First-principles data

| Compound | Space group | System | Method | Result | measured |
|---|---|---|---|---|---|
| LaMn2Ge2 | I4/mmm | - | TPSS | mean density of states in a window of roughly ±0.2 eV centred on EF 0.644 states/eV per atom; spin polarisation in the vicinity of the Fermi level -40.03 %; largest local magnetic moment (spin contribution) 2.287 μ_B | ordered moment 3.13 μB (ThCr2Si2-type tetragonal, for Mn, 28 K, powder neutron diffraction) |
| CN3Nb4 | Imm2, No. 44 | +3.6% uniaxial strain along [010] | GGA-PBE | mean density of states in a window of roughly ±0.2 eV centred on EF 0.407 states/eV per atom | - |